{"formula": "Al4HfZrC5", "sg": "R3m, rhombohedral", "case": "ε_biax = +1.5% in the (0001) plane", "xc": "r2SCAN", "strain component in the direction normal to (0001) [%]": -0.577}
{"formula": "CuGeP2", "sg": "I-42d, tetragonal", "case": "at the lattice parameters of CuSnP2", "xc": "PBE", "average nearest-neighbor distance [Å]": 2.395, "average Ge-site bond length (4 nearest neighbors) [Å]": 2.461}
{"formula": "copper(I) orthovanadate", "sg": "I-42m, tetragonal", "case": "pressure: 6 GPa", "xc": "GLLB-SC", "calculated minimum direct band gap [eV]": 1.698, "measured": "Cu3VO4 (I-42m): optical gap 1.17 eV (roughly, at an unstated temperature, by diffuse reflectance, on a powder)"}
{"formula": "PdNi", "sg": "P-3m1", "case": "-1% biaxial strain in the (0001) plane", "xc": "PBE", "magnetization M [Bohr magnetons per atom]": 0.48}
{"formula": "wurtzite cuprous iodide", "xc": "SevenNet-l3i5 (machine-learned potential)", "volume per atom [Å3/atom]": 27.9, "measured": "volume 28.51 Å³/atom (diffraction)"}
{"formula": "In6Ga2Se5S3", "sg": "P3m1", "xc": "GLLB-SC", "electron band mass [mₑ]": 0.13}
{"formula": "ordered NbW0.5Mo0.5S4", "sg": "Cm, monoclinic", "case": "uniaxially strained by -3% along [001]", "xc": "LDA", "elastic strain energy [meV/atom]": 10.26, "uniaxial stress (tension positive) [GPa]": -6.366}
{"formula": "InAl2N3", "sg": "P3m1, trigonal", "case": "at the lattice parameters of GaAl2N3", "xc": "HSE06@PBE", "calculated minimum direct band gap [eV]": 2.661}